{"formula": "C5H4O3N2", "sg": "Cmc2_1", "xc": "r²SCAN+rVV10", "volume [Å³ per atom]": 9.0, "observed": "volume = 9.65 Å³/atom (298 K, diffraction)"}
{"formula": "CsHgCdF6", "sg": "C2/m", "xc": "r²SCAN", "electron mass (at 6° from the normal to the bc plane) [m_e]": 14, "electron mass (at 6° from c) [m_e]": 25, "electron mass (along b) [m_e]": 34}